Simulation summary

We ran r2SCAN+U and HSE06 on LiCo(SO4)F (space group P-1) and found that its optical permittivity ε_opt is 2.55, its ε0 − ε∞ is 4.00, its real part of the refractive index is 1.60, its birefringence Δn is 0.039, its sub-gap reflectivity R is 0.053 and its optical polarizability is 7.20 Å³ per formula unit.
We ran DFT (r2SCAN) on NbCoSn (space group F-43m, no. 216) and found that its optical permittivity ε_opt is 22.0, its ε0 − ε∞ is 12.2, its real part of the refractive index is 4.69, its birefringence Δn is 0.000, its sub-gap reflectivity R is 0.420 and its optical polarizability is 10.9 Å³ per formula unit.
When AgPdZr2F11 (space group C2/m, no. 12) is calculated with r2SCAN and HSE06 (remark: has imaginary modes), the optical permittivity ε_opt is 2.38, the ε0 − ε∞ is 7.09, the real part of the refractive index is 1.54, the birefringence Δn is 0.028, the sub-gap reflectivity R is 0.046 and the optical polarizability is 17.5 Å³ per formula unit.
We ran PBEsol+U on Ba2InIrO6 (space group C2/m, no. 12) (remark: has imaginary modes) and found that its optical permittivity ε_opt is 9.90, its real part of the refractive index is 3.15, its birefringence Δn is 0.660, its sub-gap reflectivity R is 0.268, its optical polarizability is 25.4 Å³ per formula unit and its largest ωLO among the polar modes is 694 cm^-1.
We ran r2SCAN+rVV10 and HSE06 on ZnMnAl4Se8 (space group P-4, no. 81) and found that its optical permittivity ε_opt is 5.49, its ε0 − ε∞ is 2.50, its real part of the refractive index is 2.34, its birefringence Δn is 0.006, its sub-gap reflectivity R is 0.162 and its optical polarizability is 48.5 Å³ per formula unit.
We ran r2SCAN and r2SCAN+rVV10 on BaCa2MgTe4 (space group Cmcm, no. 63) (remark: has imaginary modes) and found that its optical permittivity ε_opt is 5.81, its real part of the refractive index is 2.41, its birefringence Δn is 0.016, its sub-gap reflectivity R is 0.171, its optical polarizability is 40.3 Å³ per formula unit and its largest ωLO among the polar modes is 296 cm^-1.
We ran hybrid DFT (HSE06) on Pb2SiS4 (space group P21/c, no. 14) and found that its optical permittivity ε_opt is 6.52, its real part of the refractive index is 2.55, its birefringence Δn is 0.171, its sub-gap reflectivity R is 0.191 and its optical polarizability is 28.0 Å³ per formula unit.
When PtP2O7 (space group P-1) is calculated with DFT (r2SCAN), the optical permittivity ε_opt is 3.82, the ε0 − ε∞ is 2.41, the real part of the refractive index is 1.95, the birefringence Δn is 0.210, the sub-gap reflectivity R is 0.104 and the optical polarizability is 14.3 Å³ per formula unit.
When MnCrSb2O8 (space group Cmmm, no. 65) is calculated with hybrid DFT (HSE06), the optical permittivity ε_opt is 4.42, the real part of the refractive index is 2.10, the birefringence Δn is 0.257, the sub-gap reflectivity R is 0.126 and the optical polarizability is 16.8 Å³ per formula unit.
When C6H8AgIN2 (space group P-1) is calculated with r2SCAN and r2SCAN+rVV10, the optical permittivity ε_opt is 3.30, the ε0 − ε∞ is 0.91, the real part of the refractive index is 1.82, the birefringence Δn is 0.179, the sub-gap reflectivity R is 0.084 and the optical polarizability is 21.4 Å³ per formula unit.
We ran hybrid DFT (HSE06) on Na3AlP2 (space group Ibam, no. 72) and found that its optical permittivity ε_opt is 5.64, its real part of the refractive index is 2.38, its birefringence Δn is 0.198, its sub-gap reflectivity R is 0.166 and its optical polarizability is 19.4 Å³ per formula unit.
When AgMg2AlS4 (space group I-42m, no. 121) is calculated with DFT (r2SCAN), the optical permittivity ε_opt is 4.44, the ε0 − ε∞ is 2.43, the real part of the refractive index is 2.11, the birefringence Δn is 0.059, the sub-gap reflectivity R is 0.127 and the optical polarizability is 22.4 Å³ per formula unit.
We ran DFT (r2SCAN) on Cs4CaMg3F12 (space group R-3m, no. 166) and found that its optical permittivity ε_opt is 2.22, its ε0 − ε∞ is 4.47, its real part of the refractive index is 1.49, its birefringence Δn is 0.008, its sub-gap reflectivity R is 0.039 and its optical polarizability is 23.2 Å³ per formula unit.
When ZnCoF6 (space group R-3, no. 148) is calculated with hybrid DFT (HSE06), the optical permittivity ε_opt is 3.07, the real part of the refractive index is 1.75, the birefringence Δn is 0.032, the sub-gap reflectivity R is 0.075 and the optical polarizability is 8.76 Å³ per formula unit.
When Na2NbF6 (space group P42/mnm, no. 136) is calculated with hybrid DFT (HSE06), the optical permittivity ε_opt is 1.99, the real part of the refractive index is 1.41, the birefringence Δn is 0.016, the sub-gap reflectivity R is 0.029 and the optical polarizability is 7.58 Å³ per formula unit.
When Ca6RuN5 (space group Cmcm, no. 63) is calculated with r2SCAN and HSE06, the optical permittivity ε_opt is 5.44, the ε0 − ε∞ is 9.56, the real part of the refractive index is 2.33, the birefringence Δn is 0.146, the sub-gap reflectivity R is 0.160 and the optical polarizability is 29.9 Å³ per formula unit.
When In2GeS4 (space group C2/m, no. 12) is calculated with DFT (r2SCAN) (remark: has imaginary modes), the optical permittivity ε_opt is 10.2, the real part of the refractive index is 3.19, the birefringence Δn is 0.407, the sub-gap reflectivity R is 0.273, the optical polarizability is 28.2 Å³ per formula unit and the largest ωLO among the polar modes is 309 cm^-1.
We ran r2SCAN and HSE06 on NiSnOS (space group P-1) and found that its optical permittivity ε_opt is 8.91, its ε0 − ε∞ is 16.8, its real part of the refractive index is 2.99, its birefringence Δn is 0.330, its sub-gap reflectivity R is 0.248 and its optical polarizability is 11.6 Å³ per formula unit.
When Cd2Zn2TeSe3 (space group C2, no. 5) is calculated with r2SCAN and r2SCAN+rVV10, the optical permittivity ε_opt is 6.86, the ε0 − ε∞ is 3.22, the real part of the refractive index is 2.62, the birefringence Δn is 0.028, the sub-gap reflectivity R is 0.200 and the optical polarizability is 33.6 Å³ per formula unit.
When LaRuF6 (space group Fm-3m, no. 225) is calculated with r2SCAN and HSE06 (remark: has imaginary modes), the optical permittivity ε_opt is 2.17, the ε0 − ε∞ is 2.94, the real part of the refractive index is 1.47, the birefringence Δn is 0.000, the sub-gap reflectivity R is 0.037 and the optical polarizability is 10.8 Å³ per formula unit.
When KSn2Br5 (space group I4/mcm, no. 140) is calculated with hybrid DFT (HSE06), the optical permittivity ε_opt is 4.66, the real part of the refractive index is 2.16, the birefringence Δn is 0.272, the sub-gap reflectivity R is 0.134 and the optical polarizability is 32.3 Å³ per formula unit.
When BaZnPF (space group P4/nmm) is calculated with DFT (r2SCAN), the optical permittivity ε_opt is 6.39, the ε0 − ε∞ is 9.49, the real part of the refractive index is 2.53, the birefringence Δn is 0.590, the sub-gap reflectivity R is 0.188 and the optical polarizability is 12.5 Å³ per formula unit.
When Ag2ZnF4 (space group Pbam, no. 55) is calculated with hybrid DFT (HSE06), the optical permittivity ε_opt is 2.90, the real part of the refractive index is 1.70, the birefringence Δn is 0.013, the sub-gap reflectivity R is 0.068 and the optical polarizability is 8.51 Å³ per formula unit.
We ran hybrid DFT (HSE06) on NaCrSe2 (space group R-3m, no. 166) and found that its optical permittivity ε_opt is 7.49, its real part of the refractive index is 2.74, its birefringence Δn is 0.671, its sub-gap reflectivity R is 0.216 and its optical polarizability is 13.5 Å³ per formula unit.
We ran r2SCAN and r2SCAN+rVV10 on BaCaZnBi2 (space group Cmc21) and found that its optical permittivity ε_opt is 14.0, its ε0 − ε∞ is 7.43, its real part of the refractive index is 3.74, its birefringence Δn is 0.116, its sub-gap reflectivity R is 0.334 and its optical polarizability is 31.7 Å³ per formula unit.
We ran hybrid DFT (HSE06) on YCuMgSe3 (space group P21/m, no. 11) and found that its optical permittivity ε_opt is 7.26, its real part of the refractive index is 2.70, its birefringence Δn is 0.223, its sub-gap reflectivity R is 0.210 and its optical polarizability is 20.8 Å³ per formula unit.
When HgGa4As4S (space group R3m, no. 160) is calculated with DFT (r2SCAN), the optical permittivity ε_opt is 11.2, the ε0 − ε∞ is 3.83, the real part of the refractive index is 3.35, the birefringence Δn is 0.028, the sub-gap reflectivity R is 0.292 and the optical polarizability is 43.0 Å³ per formula unit.
In the lab, ZnSiAs2 (I-42d) shows an electronic permittivity of 10.475 (along c) and a refractive index of 3.1 (experimental value quoted from a compilation). When chalcopyrite ZnSiAs2 is calculated with DFT (r2SCAN), the optical permittivity ε_opt is 11.0, the ε0 − ε∞ is 1.63, the real part of the refractive index is 3.32, the birefringence Δn is 0.034, the sub-gap reflectivity R is 0.288 and the optical polarizability is 15.8 Å³ per formula unit.
When Nb(AsF6)F4 (space group P-1) is calculated with r2SCAN and r2SCAN+rVV10, the optical permittivity ε_opt is 2.10, the ε0 − ε∞ is 2.99, the real part of the refractive index is 1.45, the birefringence Δn is 0.025, the sub-gap reflectivity R is 0.033 and the optical polarizability is 10.6 Å³ per formula unit.
We ran hybrid DFT (HSE06) on BaYAgTe3 (space group Cmcm, no. 63) and found that its optical permittivity ε_opt is 7.53, its real part of the refractive index is 2.74, its birefringence Δn is 0.129, its sub-gap reflectivity R is 0.217 and its optical polarizability is 31.5 Å³ per formula unit.
We ran hybrid DFT (HSE06) on RbCuCl3 (space group C2/c, no. 15) and found that its optical permittivity ε_opt is 3.11, its real part of the refractive index is 1.76, its birefringence Δn is 0.128, its sub-gap reflectivity R is 0.076 and its optical polarizability is 12.2 Å³ per formula unit.
We ran hybrid DFT (HSE06) on InNb3O9 (space group P21) and found that its optical permittivity ε_opt is 4.99, its real part of the refractive index is 2.23, its birefringence Δn is 0.041, its sub-gap reflectivity R is 0.145 and its optical polarizability is 21.5 Å³ per formula unit.